Compound  Space group  Case  Functional  Remark  Result  observed
ordered NiW0.5Mo0.5Se2Cl2  P-6m2, no. 187  -  r2SCAN+rVV10  -  enthalpy of formation -0.89 eV/atom  -
Sr2PbTiO6  P21/c, no. 14  -  DFT-r2SCAN  -  conduction-band density of states effective mass 0.41 m_e; valence-band DOS effective mass 3.51 m_e; minimum energy separation to the next conduction band for states near the CBM 0.74 eV; m*e along the lightest axis 0.31 m_e; maximum directional electron effective mass 0.50 m_e; energy of the lowest opposite-spin conduction state above the conduction band minimum 0.00 eV  -
BaFeN3  Amm2  -  DFT-HSE06  -  computed minimum direct energy gap 0.59 eV  -
TlYTe2  R-3m, no. 166  -  r2SCAN+rVV10  -  shear modulus μ 22 GPa; modulus of elasticity 55 GPa  -
TiTaRu4GaGe  P4/mmm  temperature: 300  Boltzmann equation in r2SCAN  -  mean phonon Γ/ω at 300 K (r2SCAN BTE) 0.29 %; off-diagonal fraction κOD/κL at 300 K (BTE, r2SCAN) 0.96 %  -
Co3Mn7O11  Pm, no. 6  -  r2SCAN+U  the magnetic order is undecided  largest local moment 4.18 μB; net magnetization 0.36 T; energy of the lowest non-ferromagnetic order relative to the ferromagnetic state -34 meV per magnetic atom  -
InGaVO4  R3m  -  DFT-r2SCAN  -  compression modulus 174 GPa  -
DyScS3  Pnma  -  r2SCANh  4f moments left out  magnetization M 0.00 μB/atom  -
AlN  F-43m, no. 216  -  DFT-HSE06  -  computed minimum direct energy gap 5.58 eV; calculated density 3.27 g/cc; decomposition energy (negative if stable) 26 meV atom⁻¹  AlN (F-43m): smallest direct gap 5.93 eV (film, spectroscopic ellipsometry); AlN (hexagonal, P63mc): density 3.255 g/cm³ (298 K)
TbCu2Ge2  I4/mmm  -  DFT-r2SCAN  -  enthalpy of formation -0.57 eV/atom  -
BaCuSbF  P4/nmm  (114) surface  r2SCAN+rVV10  -  γ_surf 0.67 J m-2  -
NbVTe2Cl6O2F8  Pm, no. 6  -  r2SCAN+rVV10  -  shear modulus μ 13 GPa; modulus of elasticity 32 GPa  -
Ca3N2  Pbca, no. 61  -  DFT-HSE06  -  computed minimum direct energy gap 2.01 eV  Ca3N2 (α, anti-bixbyite, Ia-3): band gap 1.55 eV
ZrNbS4  P-3m1, no. 164  -  r2SCAN+rVV10  the magnetic order is undecided  largest local moment 0.38 μB; net magnetization 0.05 T; Fermi-level spin polarization magnitude 13 %; energy of the lowest non-ferromagnetic order relative to the ferromagnetic state 0.0 meV per magnetic atom  -
GaS  R3m, no. 160  carriers: electrons  PBEsol, with HSE06's band energies  -  μn from full matrix elements, maximum over axes 140 cm²/Vs; μn (basal plane) 140 cm²/Vs; electron mobility along [001] (tetragonal) or [0001] (trigonal or hexagonal) 130 cm²/Vs; n-type weighted mobility μn(md*/m0)^(3/2) 180 cm²/Vs; electron momentum scattering time 34 fs; n-type Seebeck coefficient magnitude predicted by that model for 10¹⁸ carriers/cm³ 470 μV K⁻¹  -
GaSiAs  P212121  -  r2SCANh  -  volume per atom 20.1 Å3/atom  -
ordered ZnHf0.5Ti0.5N2  Pc, no. 7  temperature: 300  DFT-HSE06  -  lattice part of the thermal conductivity parallel to c at 300 K (Boltzmann transport theory, HSE06 hybrid DFT) 19.42 W/m·K  -
Sn2TeSe  Pmc21  temperature: 600, bands: hse06, carriers: electrons, doping: 19  AMSET without the carriers' screening of phonons (r2SCAN's bands fitted to HSE06's, with spin-orbit coupling)  -  Seebeck coefficient calculated with AMSET at 600 K and an electron concentration of 10¹⁹ cm⁻³ -354 μV K⁻¹; maximum n-type power factor at 600 K (AMSET) 33.5 μW/(cm K²); maximum n-type power factor along the best axis at 600 K (AMSET) 66.4 μW/(cm K²); n-type power factor anisotropy at 600 K (AMSET, best-axis peak over worst-axis value at the same doping) 5.0; maximum figure of merit zT under electron doping at 600 K using an assumed lattice thermal conductivity 0.98  -
Sn5SiO3  P21, no. 4  -  Meep, on r2SCAN  -  wire-grid PER at 365 nm 31.9 dB; 365 nm transmittance as a wire-grid polarizer 65 %  -
ordered Sn0.5Ge0.5Se0.5S0.5(0001)  R3m, no. 160  -  r2SCAN+rVV10  -  γ_surf 0.14 J m-2  -
Hf4Ti2RhIr5Bi2Sb4  P21/m, no. 11  -  DFT-r2SCAN  -  volume per atom 19.8 Å3/atom  -
NaGaSCl2  C2/c, no. 15  temperature: 300  Boltzmann equation in PET-MAD, on a structure that the potential relaxed and DFT didn't  -  mean frequency-normalised phonon linewidth at 300 K from MLIP-based Boltzmann transport 8.00 %  -
HgZn2Be7Te10  P-4m2, no. 115  temperature: 300  Boltzmann equation in the hybrid HSE06  -  HSE06-BTE ⟨κl⟩ at 300 K 8.08 W/m·K; HSE06 Boltzmann-transport lattice thermal conductivity κl along the poorest-conducting direction at 300 K 2.93 W/m·K; ratio of maximum to minimum directional lattice thermal conductivity at 300 K from the Boltzmann transport equation with HSE06 3.63; phonon ⟨Γ/ω⟩ at 300 K (HSE06, BTE) 0.82 %; HSE06 BTE fraction of phonon thermal conductivity arising from intermode tunneling at 300 K 1.58 %  -
HfCl  P4/nmm, no. 129  -  r2SCAN+D4  -  calculated density 8.44 g/cc; decomposition energy (negative if stable) 369 meV atom⁻¹; DOS at EF 0.58 per eV per atom  -
Si3O6Se  Cm, no. 8  -  r2SCAN+rVV10  -  volume per atom 19.6 Å3/atom  -
CaV4O11  C2/m, no. 12  -  DD-r2SCANH  -  computed band-gap energy 4.74 eV  -
HfV2O7  Pa-3  -  r2SCAN+U, of the electrons alone, at long wavelengths  -  double refraction 0.000; optical index n 1.942  -
MoS2  P63/mmc, no. 194  carriers: holes  full matrix elements in PBEsol, on HSE06's bands  -  hole mobility μh (full matrix elements) 670 cm²/Vs  -
CsBaP  Pbcn  -  DFT-HSE06  -  computed band-gap energy 1.93 eV  -
CuHgZnGaTe4  I-4, no. 82  -  DFT-r2SCAN  -  shear modulus μ 22 GPa; modulus of elasticity 58 GPa  -
ScZr4Os5(20-1)  C2/m, no. 12  -  DFT-r2SCAN  -  γ_surf 2.83 J m-2  -
MgZn2O3  Cmc21, no. 36  -  DFT-r2SCAN  -  magnetization M 0.00 μB/atom  -